Simulation summary

MgZnAl4O8 (No. 216) / MACE-MPA-0 (machine-learned potential) / Voigt–Reuss–Hill shear modulus: 98.85 GPa / Young's modulus (Voigt–Reuss–Hill average): 253.1 GPa / C11: 275.6 GPa / C12: 150.1 GPa / C44: 134.1 GPa
SnSi7 (I-42m) / PET-MAD-S 1.6 (machine-learned potential) / Voigt–Reuss–Hill shear modulus: 48.20 GPa / Young's modulus (Voigt–Reuss–Hill average): 120.2 GPa / C11: 126.6 GPa / C12: 55.66 GPa / C13: 55.79 GPa / C33: 125.8 GPa
CaAu2Cd (No. 225) / PET-OMat-S (machine-learned potential) / Voigt–Reuss–Hill shear modulus: 15.99 GPa / Young's modulus (Voigt–Reuss–Hill average): 44.15 GPa / C11: 73.73 GPa / C12: 55.59 GPa / C44: 23.37 GPa / isotropic Poisson ratio (VRH): 0.381
MnFe2PdNi2 (No. 8) / SevenNet-l3i5 (machine-learned potential) / Voigt–Reuss–Hill shear modulus: 44.01 GPa / Young's modulus (Voigt–Reuss–Hill average): 119.7 GPa / isotropic Poisson ratio (VRH): 0.360 / polycrystalline P-wave velocity: 4.831 km s⁻¹ / v_t (polycrystal): 2.261 km s⁻¹ / elastic-constant Debye temperature T_D: 326.1 K
NbW2Mo (No. 99) / PET-OMat-S (machine-learned potential) / Voigt–Reuss–Hill shear modulus: 101.7 GPa / Young's modulus (Voigt–Reuss–Hill average): 269.0 GPa / C11: 423.6 GPa / C12: 169.9 GPa / C13: 165.0 GPa / C33: 420.3 GPa
Ta2S5 (No. 12) / RPBE / Voigt–Reuss–Hill shear modulus: 13.35 GPa / Young's modulus (Voigt–Reuss–Hill average): 34.67 GPa / isotropic Poisson ratio (VRH): 0.299 / polycrystalline P-wave velocity: 3.468 km s⁻¹ / v_t (polycrystal): 1.858 km s⁻¹ / elastic-constant Debye temperature T_D: 194.5 K
ordered Sb2Se1.5Te1.5 (No. 10) / PET-OMAD-S+D3(BJ) (machine-learned potential) / Voigt–Reuss–Hill shear modulus: 21.58 GPa / Young's modulus (Voigt–Reuss–Hill average): 56.43 GPa
NbFeSb (No. 216) / PBEsol / Voigt–Reuss–Hill shear modulus: 87.32 GPa / Young's modulus (Voigt–Reuss–Hill average): 226.2 GPa / C11: 342.0 GPa / C12: 105.4 GPa / C44: 71.13 GPa
Cd3SSe2 (No. 119) / revPBE+D3(BJ) / Voigt–Reuss–Hill shear modulus: 11.92 GPa / Young's modulus (Voigt–Reuss–Hill average): 33.28 GPa / C11: 74.77 GPa / C12: 37.30 GPa / C13: 48.73 GPa
SnCdZn2O4 (No. 1) / SevenNet-l3i5 (machine-learned potential) / Voigt–Reuss–Hill shear modulus: 23.31 GPa / Young's modulus (Voigt–Reuss–Hill average): 64.34 GPa / isotropic Poisson ratio (VRH): 0.380 / polycrystalline P-wave velocity: 4.501 km s⁻¹ / v_t (polycrystal): 1.979 km s⁻¹ / elastic-constant Debye temperature T_D: 270.6 K
Fe9NiPd2 (No. 123) / MACE-MPA-0 (machine-learned potential) / Voigt–Reuss–Hill shear modulus: 59.49 GPa / Young's modulus (Voigt–Reuss–Hill average): 160.6 GPa / C11: 291.3 GPa / C12: 74.58 GPa / C13: 167.7 GPa / C33: 198.1 GPa
ordered Sn0.5Si0.5C (No. 186) / PET-OMat-S+D3(BJ) (machine-learned potential) / Voigt–Reuss–Hill shear modulus: 122.2 GPa / Young's modulus (Voigt–Reuss–Hill average): 293.5 GPa / C11: 332.2 GPa / C12: 87.99 GPa / C13: 57.24 GPa / C33: 401.5 GPa
ReMoO6 (No. 191) / PET-OMat-S (machine-learned potential) / Voigt–Reuss–Hill shear modulus: 103.9 GPa / Young's modulus (Voigt–Reuss–Hill average): 258.0 GPa / energy relative to the ordered Cmmm structure: -0.806 meV atom⁻¹
CrNbHfN3 (No. 156) / PET-OMat-S (machine-learned potential) (remark: not the ground state) / Voigt–Reuss–Hill shear modulus: 109.8 GPa / Young's modulus (Voigt–Reuss–Hill average): 283.9 GPa / C11: 408.9 GPa / C12: 185.6 GPa / C13: 151.6 GPa / C33: 300.2 GPa
CdZn6Se2Te5 (No. 160) / Stillinger-Weber (force field) / Voigt–Reuss–Hill shear modulus: 24.43 GPa / Young's modulus (Voigt–Reuss–Hill average): 64.48 GPa / C11: 92.63 GPa / C12: 44.01 GPa / C13: 40.92 GPa / C33: 100.5 GPa
CdZn4S4Se (No. 160) / Stillinger-Weber (force field) / Voigt–Reuss–Hill shear modulus: 33.80 GPa / Young's modulus (Voigt–Reuss–Hill average): 89.01 GPa / C11: 126.8 GPa / C12: 56.68 GPa / C13: 56.01 GPa / C33: 137.4 GPa
LaAl2GaO6 (No. 146) / MACE-MPA-0 (machine-learned potential) / Voigt–Reuss–Hill shear modulus: 79.95 GPa / Young's modulus (Voigt–Reuss–Hill average): 209.0 GPa / C11: 326.1 GPa / C12: 141.6 GPa / C13: 95.95 GPa / C33: 312.9 GPa
Nb3AsP2 (No. 8) / PET-MAD-S 1.6 (machine-learned potential) / Voigt–Reuss–Hill shear modulus: 97.33 GPa / Young's modulus (Voigt–Reuss–Hill average): 243.9 GPa
HfCrN2 (No. 187) / PET-OMat-S (machine-learned potential) / Voigt–Reuss–Hill shear modulus: 153.4 GPa / Young's modulus (Voigt–Reuss–Hill average): 390.6 GPa / C11: 427.7 GPa / C12: 161.4 GPa / C13: 192.8 GPa / C33: 720.0 GPa
MnZr2Al (Fm-3m) / PET-OMat-S (machine-learned potential) / Voigt–Reuss–Hill shear modulus: 32.72 GPa / Young's modulus (Voigt–Reuss–Hill average): 90.26 GPa / C11: 158.9 GPa / C12: 107.4 GPa / C44: 38.40 GPa / isotropic Poisson ratio (VRH): 0.379
Al2NP (No. 160) / MACE-MPA-0 (machine-learned potential) / Voigt–Reuss–Hill shear modulus: 53.11 GPa / Young's modulus (Voigt–Reuss–Hill average): 137.8 GPa / C11: 174.6 GPa / C12: 76.62 GPa / C13: 67.11 GPa / C33: 262.1 GPa
R8 Si (No. 148) / r2SCAN / Voigt–Reuss–Hill shear modulus: 73.20 GPa / Young's modulus (Voigt–Reuss–Hill average): 171.8 GPa / energy relative to the Cmcm phase: 86.68 meV atom⁻¹ / isotropic Poisson ratio (VRH): 0.174 / hardness (Vickers, empirical estimate): 11.05 GPa / polycrystalline P-wave velocity: 8.489 km s⁻¹ [observed: Si (Fd-3m): shear modulus = 66.6 GPa (isotropic aggregate from single-crystal data), Young's modulus = 165 GPa (bulk), Poisson's ratio = 0.23 (substrate, approximate), microindentation hardness = 1150 kgf/mm², or 11.28 GPa; Si (diamond structure, Fd-3m): longitudinal speed of sound = 8433 m/s]
CrMnO3 (R3) / PET-OMat-S (machine-learned potential) / Voigt–Reuss–Hill shear modulus: 87.62 GPa / Young's modulus (Voigt–Reuss–Hill average): 225.3 GPa / C11: 295.4 GPa / C12: 133.0 GPa / C13: 115.1 GPa / C33: 266.8 GPa
TiWSi4 (No. 38) / SevenNet-0 (machine-learned potential) / Voigt–Reuss–Hill shear modulus: 48.27 GPa / Young's modulus (Voigt–Reuss–Hill average): 132.5 GPa
ScBiRu2O6 (No. 146) / MACE-MPA-0 (machine-learned potential) / Voigt–Reuss–Hill shear modulus: 37.35 GPa / Young's modulus (Voigt–Reuss–Hill average): 104.5 GPa / C11: 221.7 GPa / C12: 154.7 GPa / C13: 150.6 GPa / C33: 194.4 GPa
zinc-blende GaAs (F-43m) / GFN1-xTB (tight binding) / Voigt–Reuss–Hill shear modulus: 29.58 GPa / Young's modulus (Voigt–Reuss–Hill average): 75.45 GPa / C11: 83.74 GPa / C12: 42.12 GPa / C44: 37.45 GPa / isotropic Poisson ratio (VRH): 0.275 [observed: shear modulus = 46.6 GPa, Young's modulus = 119 GPa (single crystal), C11 = 118.8 GPa (single crystal, 300 K), C12 = 56.6 GPa (298 K), C44 = 60 GPa, Poisson's ratio = 0.24]
CdSnAs2 (R-3m) / SevenNet-l3i5 (machine-learned potential) / Voigt–Reuss–Hill shear modulus: 19.98 GPa / Young's modulus (Voigt–Reuss–Hill average): 54.16 GPa / energy relative to the I-42d phase: 145.9 meV atom⁻¹ / isotropic Poisson ratio (VRH): 0.355 / polycrystalline P-wave velocity: 3.641 km s⁻¹ / v_t (polycrystal): 1.725 km s⁻¹ [observed: CdSnAs2 (I-42d): Young's modulus = 75.3 GPa, transverse speed of sound = 2.06 km/s]
AlN (No. 187) / LDA / Voigt–Reuss–Hill shear modulus: 48.29 GPa / Young's modulus (Voigt–Reuss–Hill average): 127.5 GPa / C11: 408.3 GPa / C12: 323.5 GPa / C13: 42.69 GPa [observed: AlN (P63mc): shear modulus = 130.8 GPa, Young's modulus = 320 GPa (ceramic, 170 W/m/K grade substrate)]
In2GaPSb2 (No. 44) / MACE-MPA-0 (machine-learned potential) / Voigt–Reuss–Hill shear modulus: 21.37 GPa / Young's modulus (Voigt–Reuss–Hill average): 55.94 GPa
ordered ZnS0.5Se0.5 (No. 115) / SevenNet-0 (machine-learned potential) / Voigt–Reuss–Hill shear modulus: 25.62 GPa / Young's modulus (Voigt–Reuss–Hill average): 67.82 GPa / C11: 105.1 GPa / C12: 34.16 GPa / C13: 53.59 GPa / C33: 84.62 GPa
Sc2InYN4 (No. 10) / PET-MAD-S 1.6 (machine-learned potential) / Voigt–Reuss–Hill shear modulus: 120.7 GPa / Young's modulus (Voigt–Reuss–Hill average): 294.9 GPa / isotropic Poisson ratio (VRH): 0.221 / polycrystalline P-wave velocity: 7.623 km s⁻¹ / v_t (polycrystal): 4.561 km s⁻¹ / elastic-constant Debye temperature T_D: 647.4 K
Mg2ZrTiO6 (P4/mmm) / SevenNet-l3i5 (machine-learned potential) / Voigt–Reuss–Hill shear modulus: 67.92 GPa / Young's modulus (Voigt–Reuss–Hill average): 179.7 GPa / C11: 260.7 GPa / C12: 162.1 GPa / C13: 90.34 GPa / C33: 318.0 GPa